DFT results

At the HSE06 hybrid DFT level, In2STe2 (Imm2, no. 44) shows a computed E_gap of 1.90 eV.

At the PBEsol+D3(BJ) level, silicon diselenide (SiSe2) (Ibam, no. 72) (-0.75% [100] uniaxial strain) shows a computed E_gap of 1.89 eV. When unstrained SiSe2 (phase not stated) is measured, the band gap is 2.4 eV.

At the DFT (PBEsol) level, ZnGa2GeN4 (I-42m) shows a computed E_gap of 1.66 eV. Experimentally, ZnGa2GeN4 (alloy, P63mc) has a band gap of 3.02 eV.

At the r2SCAN meta-GGA level, Ti3Mo2Cu (P4/mmm, no. 123) shows a computed E_gap of 0.00 eV.

At the HSE03 level, La2Ni4Sb2CN (C2/m, no. 12) shows a computed E_gap of 0.00 eV.

According to r2SCAN+D3(BJ), ZrPtS4 (P2/m) has a computed E_gap of 0.91 eV.

At the MS-B86bl level, Mn5Ru (P-62m, no. 189) shows a computed E_gap of 0.00 eV.

According to r2SCAN meta-GGA, Sc2InGa2N5 (R3m, no. 160) (pressurized to 6 GPa) has a computed E_gap of 1.28 eV.

At the HSE06+D3(BJ) level, ZnS2C2Te6F6 (R-3, no. 148) shows a computed E_gap of 0.28 eV.

At the DFT (PBEsol) level, In4GaAlAs6 (Cm, no. 8) (-0.8% equibiaxial strain in (001)) shows a computed E_gap of 0.00 eV.

According to OFR2, YZr2N3 (I4/mmm, no. 139) has a computed E_gap of 0.00 eV.

At the DFT (PBEsol) level, Y4AuZn (P4/mmm, no. 123) (+1.2% equibiaxial strain in (001)) shows a computed E_gap of 0.00 eV.

At the DSH level, MgSn2O3 (C2/m, no. 12) (-1% equibiaxial strain in (001)) shows a computed E_gap of 2.60 eV.

According to DFT-LDA, HfS2 (R-3m) (on the lattice of MoS2) has a computed E_gap of 0.00 eV. In the lab, unstrained HfS2 (P-3m1) shows a band gap of 2.0 eV (indirect).

According to HSE06 hybrid DFT, MoPd7 (P-6m2, no. 187) has a computed E_gap of 0.00 eV.

At the r2SCAN meta-GGA level, In2Ga3N5 (R3m, no. 160) shows a computed E_gap of 0.51 eV. In experiments on In2Ga3N5 (alloy, P63mc), the band gap is 2.05 eV (film, optical transmission).

According to DD-PBE0, YAu3O6 (P-1, no. 2) (using the ScAu3O6 cell parameters) has a computed E_gap of 2.40 eV.

At the HSE06 hybrid DFT level, CuMo8 (I4/mmm, no. 139) (+0.5% [110] uniaxial strain) shows a computed E_gap of 0.00 eV.

According to HSE06+D3(BJ), Sn2TeSe6 (P-31m, no. 162) has a computed E_gap of 0.79 eV.

According to MN15, HgCd2Te3 (Cm, no. 8) (using the HgZn2Te3 cell parameters) has a computed E_gap of 2.18 eV.

At the r2SCAN+rVV10+SOC level, C7H5IO2 (P2_1, no. 4) (pressurized to 4.5 GPa) shows a computed E_gap of 1.82 eV.

At the HSE06 hybrid DFT level, rutile nickel(II) fluoride (remark: not the ground state) shows a computed E_gap of 5.49 eV. When it is measured, the band gap is 9.0 eV.

At the revTPSS level, Ag2HgSnSe4 (Pmn2_1, no. 31) (+3% [010] uniaxial strain) shows a computed E_gap of 0.00 eV.

At the AM05 level, NpPd2Si2 (I4/mmm) (+3.6% biaxial strain in the (110) plane) (remark: not the ground state) shows a computed E_gap of 0.00 eV.

At the r2SCAN-L level, CrPd3Au (C2/c, no. 15) (ferromagnetic) shows a computed E_gap of 0.00 eV.

According to DFT (PBEsol), MnCoPd2Ni2 (P2/m, no. 10) (-1.5% [010] uniaxial strain) has a computed E_gap of 0.00 eV.

At the HSE06 hybrid DFT level, InBNSb (P3m1, no. 156) shows a computed E_gap of 0.00 eV.

At the HSE06 hybrid DFT level, Ta2WB6 (R-3m, no. 166) shows a computed E_gap of 0.00 eV.

According to rev-vdW-DF2, rhenium hexachloride (ReCl6) (P-31m, no. 162) (-2% equibiaxial strain in (0001)) has a computed E_gap of 0.00 eV.

According to HSE06+D3(BJ), C4N5Se3 (P-1, no. 2) (-2% equibiaxial strain in (001)) has a computed E_gap of 0.00 eV.

At the GW (G0W0@PBE) level, Fe (Fm-3m) (+1.5% uniaxial strain along [111], other dimensions held) shows a computed E_gap of 0.00 eV. When unstrained Fe (phase not stated) is measured, the band gap is 0 eV (a metal, no gap).

At the r2SCAN meta-GGA level, Re2Sn2S7Se (P3m1, no. 156) shows a computed E_gap of 0.00 eV.